Computed values

compound  symmetry  system  method  remark  calculated smallest direct gap [eV]  expt.
SnGe3Br8  P-6m2  -  PBE  -  2.217  -
In3GaN4  Pm, no. 6  -0.75% biaxial strain in the (001) plane  LDA  doubtful: the gap is so narrow that the bands may be crossed or inverted  0.136  -
TiSiO4  Cmmm  -  PBEsol  -  1.046  -
ScYLu2O6  R32, no. 155  at 4.5 GPa  LDA  -  2.819  -
w-BN  P63mc, no. 186  +1% biaxial strain in the (11-20) plane  HSE06@PBE  -  9.863  BN (hexagonal (layered), P63/mmc): smallest direct gap = 6.42 eV (film, 300 K, photocurrent excitation spectroscopy)
MgSnO2  P3m1  -  LDA  -  1.133  -
NaSr2SiI  P4mm, no. 99  -2% uniaxial strain along [001]  r²SCAN  -  0.193  -
PbCdF4  R-3m, no. 166  -  HSE06@PBE  -  5.355  -
trigonal LiNbO3  -  -  HSE06@PBE  -  5.501  smallest direct gap = 4.12 eV (optical absorption)
tetragonal PbTiO3  P4mm, no. 99  +1% biaxial strain in the (001) plane  PBE  -  2.061  -
Pb7S4Se3  R-3m, no. 166  +2.25% uniaxial strain along [0001]  PBE  -  0.475  -
SnSe  -  freestanding sheet, on the lattice of GeSe  PBE  -  0.857  -